## Ge<sub>5</sub>As<sub>4</sub> (C2/m)
r2SCAN results
volume: 26 Å³/atom

## Ti<sub>6</sub>InSb (Pm-3)
PBE results
volume: 18 Å³/atom

## RbAgNi<sub>2</sub>F<sub>6</sub> (R32)
r2SCAN+U results
largest atomic moment: 1.74 μB
magnetisation: 0.00 T
lead of parallel spins over the best other order: -61 meV per magnetic atom

## Tb2Rh3Pd3Ge8 (R3m)
the learned potential PET-OMat, at its own relaxed structure and not DFT's results
volume, as a learned potential alone relaxes it: 18.61 Å³ per atom
formation energy, as a learned potential alone relaxes it: -0.532 eV per atom
energy above rivals, as a learned potential alone relaxes it: 133 meV per atom

## Y<sub>3</sub>MgH<sub>4</sub> (P4/mmm), species: H2
r2SCAN results
energy to give off H2: 2.40 eV per molecule
mass that the first step gives off as H2: 1.37 %

## Cs<sub>2</sub>FeCl<sub>6</sub> (I4/mmm)
r2SCAN+rVV10 results
energy to give off Cl2: 0.64 eV per molecule
mass that the first step gives off as Cl2: 6.6 %

## PtIr<sub>3</sub>S<sub>6</sub> (Pc)
r2SCAN results
shear modulus: 81 GPa
Young's modulus: 210 GPa

## Al<sub>2</sub>TeO<sub>6</sub> (P-31m)
r2SCAN results
volume: 9 Å³/atom

## ThTc<sub>2</sub>O<sub>6</sub> (R32)
r2SCAN results
density: 7.52 g/cm³
energy above competing phases: 180 meV/atom
cohesive energy: 6.28 eV/atom

## CsCrV<sub>2</sub>O<sub>7</sub> (P2/c)
r2SCAN+U results
remark: the magnetic order is undecided
magnetic moment: 0.3 μB/atom

## dilithium metasilicate (Cmc2<sub>1</sub>)
the Bethe-Salpeter equation (on r2SCAN's bands) results
binding energy of the lowest singlet exciton by the Bethe-Salpeter equation: 1.249 eV
height of the first bright exciton above the lowest singlet: 0.000 meV
separation of the lowest singlet from the first that isn't dark: 0.000 meV
total oscillator strength of the first bright exciton: 0.55 per nm³
best-polarised oscillator strength of the first bright exciton: 1.6 per nm³
height of the lowest singlet exciton above the lowest triplet: 244.3 meV

## BiCuSe<sub>2</sub> (Pnma)
r2SCAN+D4 results
density: 7.24 g/cm³
energy above competing phases: 25 meV/atom

## CsHgBO3 (C2/c)
r2SCAN results
density: 5.15 g/cm³
energy above competing phases: 92 meV/atom
cohesive energy: 4.28 eV/atom

## ScNiBe<sub>2</sub> (Cmcm)
PBE results
magnetic moment: 0.0 μB/atom

## scandium orthotantalate (I-4m2)
r2SCAN results
highest zone-centre line's slope with pressure: 2.73 cm⁻¹ per GPa
highest zone-centre line's Grüneisen parameter: 0.69
highest Raman-active line's slope with pressure: 2.73 cm⁻¹ per GPa
least Grüneisen parameter of a zone-centre line above 50 cm⁻¹: -1.84
bulk modulus under hydrostatic pressure: 173 GPa
highest vibration at Γ, without the longitudinal shift: 685 cm⁻¹

## Cs<sub>3</sub>P<sub>7</sub> (Cm)
r2SCAN+rVV10 results
magnetic moment: 0.0 μB/atom

## KVO<sub>3</sub>·H<sub>2</sub>O (Pnma)
r2SCAN results
formation energy: -2.0 eV/atom

## BaAuPb (P63/mmc)
r2SCAN results
formation energy: -0.7 eV/atom

## CeIr2Ge2 (P4/nmm)
PBE results
formation energy: -0.8 eV/atom

## BaNdMo<sub>2</sub>O<sub>6</sub> (P4/mmm)
PBE results
remark: 4f moments left out
magnetic moment: 0.0 μB/atom

## LiMgNiH6 (F-43m)
r2SCAN results
density: 2.54 g/cm³
energy above competing phases: 40 meV/atom
cohesive energy: 2.64 eV/atom
states at Fermi level: 0.19 per eV per atom

## Ba<sub>2</sub>HgO (Cmme)
PBE results
formation energy: -1.5 eV/atom

## silver chromium diselenide (Fd-3m)
PBE results
largest atomic moment: 2.96 μB
magnetisation: 0.44 T
size of the spin polarisation at Fermi level: 95 %
lead of parallel spins over the best other order: 15 meV per magnetic atom
lab value: AgCrSe2 (hexagonal delafossite-type, polar R3m): ordered moment 2.53 μB (for Cr, 1.5 K, neutron powder diffraction), saturation moment per atom 0.7 μB (single crystal, in a saturating field, pulsed-field magnetization)

## Cs<sub>2</sub>Co<sub>2</sub>O<sub>5</sub> (P-43m)
r2SCAN+U results
largest atomic moment: 2.81 μB
magnetisation: 0.00 T
lead of parallel spins over the best other order: -286 meV per magnetic atom

## Li<sub>3</sub>Be<sub>2</sub>B<sub>4</sub> (C2/m)
PBE results
magnetic moment: 0.0 μB/atom

## dithallium oxide (P-3m1)
r2SCAN+rVV10 results
shear modulus: 13 GPa
Young's modulus: 34 GPa

## Li<sub>10</sub>Cu<sub>2</sub>BN<sub>5</sub> (R-3m), compare: mixture
LDA against the same mixture results
energy in LDA above the mixture of its competing phases: 43 meV per atom

## CsSnCl3 (P-3m1)
PBE results
magnetic moment: 0.0 μB/atom

## Cs<sub>6</sub>AlSb<sub>3</sub> (P2<sub>1</sub>/m)
r2SCAN+rVV10 results
calculated band gap: 1.1 eV

## HfAs2O7 (R-3)
HSE06 results
calculated band gap: 6.2 eV

## potassium octahydridotriborate (Cmcm)
DD-r2SCANH results
excess of the least direct gap over the band gap by DD-r2SCANH: 0.15 eV

## KLiMgSe<sub>2</sub> (I-4m2)
r2SCAN+rVV10 results
volume: 25 Å³/atom